Crystal, Symmetry, Case, Functional, "min. E_g^dir (G0W0, r2SCAN start) [eV]", Energy of the minimum direct gap above E_g in r²SCAN-based G₀W₀ [eV], expt.
hexagonal BeNaAs, "P63/mmc, #194", -, G₀W₀@r²SCAN, 2.68, 0.22, -
PbFCl-type SrClF, -, -, G₀W₀@r²SCAN, 9.29, 0.00, -
Bi2GeTe4, R-3m, start: r²SCAN, G₀W₀@r²SCAN, 1.03, 0.07, band gap 0.19 eV (trigonal)
La2MgO4, I4/mmm, -, G₀W₀@r²SCAN, 4.53, 0.18, -
monoclinic HfK2S2F2, "C2/m, #12", start: r²SCAN, G₀W₀@r²SCAN, 3.97, 0.08, -
Hg3GaOF7, P3m1, -, G₀W₀@r²SCAN, 3.87, 0.22, -
rhombohedral CaBaTe2S6, "R3, #146", start: r²SCAN, G₀W₀@r²SCAN, 2.43, 0.05, -
triclinic Nb4Na2O11, "P1, #1", start: r²SCAN, G₀W₀@r²SCAN, 3.78, 0.00, Nb4Na2O11 (C2/c): band gap 3.6 eV (powder)
tetragonal GaInCdTe4, "I-4, #82", start: r²SCAN, G₀W₀@r²SCAN, 1.56, 0.00, -
trigonal ZnRbSb3O6, "P3, #143", -, G₀W₀@r²SCAN, 3.69, 0.06, -
ZnRh2O4, Fd-3m, -, G₀W₀@r²SCAN, 2.34, 0.00, "band gap 2.1 eV (normal spinel, approximate; ligand-field gap)"
orthorhombic MgCa5P4, "Pmn21, #31", start: r²SCAN, G₀W₀@r²SCAN, 2.61, 0.00, -
rhombohedral Ga3InSe4, "R3m, #160", start: r²SCAN, G₀W₀@r²SCAN, 1.92, 0.00, -
ottemannite (Sn2S3), -, start: r²SCAN, G₀W₀@r²SCAN, 1.85, 0.11, -
monoclinic SnGeF4, "P21, #4", start: r²SCAN, G₀W₀@r²SCAN, 6.18, 0.00, -
trigonal MgYPS, "P3m1, #156", -, G₀W₀@r²SCAN, 3.47, 0.87, -